Calculated properties

Q: What does r2SCAN meta-GGA give for trigonal Ba3GaSn5H (P3m1)?
A: The net magnetic moment μ is 0.00 μB per atom.

Q: What does DFT (PBE) give for orthorhombic ZrCo2Si5 (Cmmm)?
A: The heat of formation is -0.54 eV atom⁻¹.

Q: What does r2SCAN meta-GGA give for orthorhombic SrGe2S5 (Fdd2)?
A: The theoretical density is 3.43 g/cm^3 and the cohesive energy is 3.90 eV atom⁻¹.

Q: What does r2SCAN meta-GGA give for monoclinic LiMnS2 (C2/m)?
A: The atomic volume is 16.4 Å³ per atom.

Q: What does r2SCAN meta-GGA give for LiTmF4 (P21/m) (remark: 4f moments left out)?
A: The net magnetic moment μ is 0.00 μB per atom.

Q: What does r2SCAN+U+rVV10 give for CsFeCl4 (Ama2)?
A: The atomic volume is 30.5 Å³ per atom.
As measured, CsFeCl4 (Pnma) has a volume of 32.85 Å³/atom (diffraction).

Q: What does r2SCAN meta-GGA give for tetragonal NpRh2Ge2 (I4/mmm)?
A: The heat of formation is -0.83 eV atom⁻¹.

Task: estimate the r2SCAN meta-GGA result for orthorhombic CePtSi2 (Cmcm).
Answer: net magnetic moment μ 0.00 μB per atom

Task: estimate the r2SCAN+U+rVV10 result for monoclinic NaMnO2 (sodium manganese(III) oxide) (P21/m).
Answer: maximum on-site magnetic moment 3.27 μB, volume magnetization μ0M 0.00 T and FM stabilisation energy against the most favourable competing order -61.4 meV per magnetic atom
As measured, NaMnO2 (C2/m) has an ordered moment of 2.92 μB (for Mn).

Task: estimate the HSEsol result for tetragonal CdB2Te4 (I-4).
Answer: heat of formation 0.05 eV atom⁻¹

Task: estimate the r2SCANh result for Ca2RuH4 (Cmcm).
Answer: atomic volume 13.1 Å³ per atom

Task: estimate the HSE06 hybrid DFT result for trigonal BaCd2Sb2 (P-3m1).
Answer: computed energy band gap 0.48 eV

Q: What does r2SCAN+rVV10 give for MnTe2 (R-3m)?
A: The maximum on-site magnetic moment is 3.66 μB, the volume magnetization μ0M is 0.42 T, the absolute spin polarisation at the Fermi level is 63 % and the FM stabilisation energy against the most favourable competing order is 13 meV per magnetic atom.
In experiments on MnTe2 (cubic, Pa-3), the ordered moment is 5 μB (for Mn, 4.2 K).

Task: estimate the r2SCAN meta-GGA result for hexagonal Ta5Si3B (P63/mcm).
Answer: net magnetic moment μ 0.00 μB per atom

Task: estimate the r2SCAN meta-GGA result for orthorhombic CN (Pnnm).
Answer: heat of formation 0.40 eV atom⁻¹

Task: estimate the DFT (PBE) result for hexagonal TiNb3S6 (P6322).
Answer: elastic shear modulus 66 GPa and E 160 GPa

Q: What does r2SCAN+rVV10 give for orthorhombic Tl5Tm2Bi3Te10 (Cmcm)?
A: The atomic volume is 34.4 Å³ per atom.

Q: What does r2SCAN+U give for orthorhombic Co2Mn3O8 (Pmn21)?
A: The heat of formation is -1.72 eV atom⁻¹.

Task: estimate the DFT (PBE) result for tetragonal BaFeO2F (P4/mmm).
Answer: net magnetic moment μ 0.00 μB per atom

Q: What does DFT (PBE) give for cubic VMn2As (Fm-3m)?
A: The heat of formation is -0.19 eV atom⁻¹.

Q: What does r2SCAN+rVV10 give for BaVN2Br (C2221)?
A: The computed minimum vertical gap between the valence and conduction bands is 1.03 eV.

Q: What does r2SCAN+U give for monoclinic Cr3F7 (C2/m)?
A: The maximum on-site magnetic moment is 2.91 μB, the volume magnetization μ0M is 0.00 T and the FM stabilisation energy against the most favourable competing order is -64.2 meV per magnetic atom.

Task: estimate the r2SCAN+U fit to orders result for orthorhombic KCoF4 (Cmcm) (transition: Néel).
Answer: Weiss temperature θ from a fit to spin-configuration energies -506 K, magnon band width W_mag (fit to spin configurations) 63 meV and spin-wave velocity vsw from exchange constants fitted to different magnetic orders 26.2 km/s

Q: What does r2SCAN+U give for rhombohedral RbLiCr2O4 (R-3m)?
A: The heat of formation is -2.18 eV atom⁻¹.

Q: What does r2SCAN meta-GGA give for double perovskite Sr2LuNbO6?
A: The elastic shear modulus is 84 GPa and the E is 213 GPa.

Q: What does r2SCAN meta-GGA give for monoclinic YMnSnO (P21/m)?
A: The atomic volume is 19.8 Å³ per atom.

Q: What does r2SCAN+U give for tetragonal Ba4Cu3FeO8 (P42/mmc)?
A: The net magnetic moment μ is 0.00 μB per atom.

Task: estimate the r2SCAN meta-GGA result for Ga4AlAs5 (R3m).
Answer: atomic volume 22.8 Å³ per atom

Q: What does r2SCAN+D4 give for PtXeF6 (P-1)?
A: The heat of formation is -1.12 eV atom⁻¹.

Task: estimate the r2SCAN+rVV10 result for monoclinic Co2O2(SO4)·3H2O (C2/c).
Answer: theoretical density 3.38 g/cm^3 and cohesive energy 4.13 eV atom⁻¹

Q: What does r2SCAN meta-GGA give for YBe2Si2 (P4/nmm)?
A: The atomic volume is 14.4 Å³ per atom.

Q: What does r2SCAN meta-GGA give for rhombohedral Tl2MnS6 (R-3)?
A: The heat of formation is -0.38 eV atom⁻¹.